How well do first-principles methods describe U3Co3Sb4 (I-43d)?

### Band gap
| source | value | notes |
|---|---|---|
| expt. | 0 eV | metallic, no gap |
| PBE | 0.00 eV | calculated |
| r2SCAN | 0.00 eV | calculated |
| HSE06 | 0.00 eV | calculated |